Computed values

With PET-OMAD-S (machine-learned potential), we obtain for Hf2Ti2AsSb (space group I4mm, No. 107) a largest normal-mode wavenumber at the simulation cell's Brillouin-zone center of 318.2 1/cm. With BEEF-vdW, we obtain for CuPt-ordered InGaP2 (space group R3m) (+3% biaxial strain in the (10-10) plane) a cell volume per atom of 24.9 Å^3/atom. Calculations on Mo6AlGe (space group Pm-3, No. 200) with r2SCAN meta-GGA yield a cell volume per atom of 15.1 Å^3/atom. Calculations on Au5Ag (space group P-62m, No. 189) with r2SCAN+SOC yield a near-Fermi-level density of states (DOS, window half-width ≈ 0.2 eV) of 0.287 states/eV per atom. With r2SCAN meta-GGA, we obtain for SnPSe (space group Immm, No. 71) a formation enthalpy of 0.02 eV atom⁻¹. Calculations on InGa4PSb4 (space group R3m, No. 160) with r2SCAN meta-GGA yield a formation enthalpy of -0.21 eV atom⁻¹. Calculations on Ba2PbO4 (space group Pbam, No. 55) with r2SCAN meta-GGA (remark: without LO-TO splitting) yield a highest phonon wavenumber at q = 0 (without LO–TO splitting) of 514 1/cm. With r2SCAN meta-GGA, we obtain for HfMoSn2S8 (space group C2/m) a min. optical phonon freq. at Γ (imag. as negative) of -85.66 1/cm. Calculations on RuSi (space group Cmcm, No. 63) with r2SCAN meta-GGA yield a cell volume per atom of 14.7 Å^3/atom. Calculations on FrInO2 (space group I-42d, No. 122) (uniaxially strained by +2% along [100]) with r2SCAN meta-GGA yield a static dielectric constant ε0 of 13.0. Calculations on Zr2AgIn (space group P4/mmm, No. 123) with HSE06 hybrid DFT yield a min. optical phonon freq. at Γ (imag. as negative) of 94.27 1/cm. Calculations on Ni3Co2Cu (space group P-3m1) with DFT (PBEsol) yield a cell volume per atom of 10.6 Å^3/atom. Calculations on TiHg (space group P4/mmm) with PBEsol+SOC yield a near-Fermi-level density of states (DOS, window half-width ≈ 0.4 eV) of 1.068 states/eV per atom, a largest local spin magnetic moment μ_spin of 0.514 μ_B and a maximum absolute local orbital moment of 0.006 μ_B. Calculations on PbO2 (space group C2/m, No. 12) (uniaxially strained by +2% along [010]) with rev-vdW-DF2 yield a near-Fermi-level density of states (DOS, window half-width ≈ 0.2 eV) of 0.154 states/eV per atom. With r2SCAN meta-GGA, we obtain for HfW2TiO8 (space group Imm2, No. 44) (in the HfZr2TiO8 lattice) a net magnetic moment μ of 0.17 μ_B/atom. Calculations on KLiSnS2 (space group C2/m, No. 12) (pressure: 1 GPa) with r2SCAN meta-GGA (remark: without LO-TO splitting) yield a highest phonon wavenumber at q = 0 (without LO–TO splitting) of 471 1/cm. Calculations on NiRhF6 (space group R-3, No. 148) with r2SCAN+rVV10 yield a net magnetic moment μ of 0.38 μ_B/atom. With PET-OMat-S (machine-learned potential), we obtain for CdZn6S7 (space group R3m, No. 160) an elastic stiffness constant C44 of 26.03 GPa, a VRH Poisson's ratio of 0.300, a longitudinal sound speed in the polycrystalline material of 5.095 km/s, a vt (polycrystal) of 2.721 km/s and a Debye temperature from elastic constants of 328.1 K. In experiments on Sn0.75Ge0.25S (Pnma), the band gap is 1.27 eV (nanostructure, diffuse reflectance). With HSE06 hybrid DFT, we obtain for ordered Sn0.75Ge0.25S (space group Pm, No. 6) a computed bandgap of 1.14 eV. As measured, Ag2HgSnS4 (orthorhombic) has a density of 5.774 g/cm³ (calculated from lattice parameters, X-ray). Calculations on Ag2HgSnS4 (space group I-42m, No. 121) with r2SCAN meta-GGA yield a volumetric mass density of 5.568 g cm⁻³, a ⟨dNN⟩ of 2.475 angstrom, a lattice parameter a of 5.756 angstrom, a unit-cell parameter c of 11.94 angstrom and an average bond length from Ag to its 4 closest atoms of 2.545 angstrom. With DFT (PBEsol), we obtain for HfPtZn (space group P2_1/m, No. 11) a near-Fermi-level density of states (DOS, window half-width ≈ 0.4 eV) of 0.442 states/eV per atom. In experiments on unstrained Mn2CoSn (F-43m), the saturation moment per atom is 0.745 μB (polycrystal, 5 K, SQUID). Calculations on Mn2CoSn (space group F-43m, No. 216) (under biaxial strain of +1% in the (111) plane) with r2SCAN meta-GGA (remark: doubtful: a reported test of magnetic order or of stability may not show what is said of it) yield a net magnetic moment μ of 2.25 μ_B/atom. With rev-vdW-DF2, we obtain for RuAl2 (space group Fddd) (-1% biaxial strain in the (100) plane) a cell volume per atom of 13.8 Å^3/atom. Calculations on Sr2ScAgF8 (space group I4/mmm, No. 139) with r2SCAN+D3(BJ)-ATM yield a cell volume per atom of 14.3 Å^3/atom.